DFT results

## lithium hexafluorotitanate [P-31m]
LDA+U results
cell volume per atom: 9.5 Å3/atom
lab value: Li2TiF6 (P42/mnm): volume 10.64 Å³/atom (diffraction)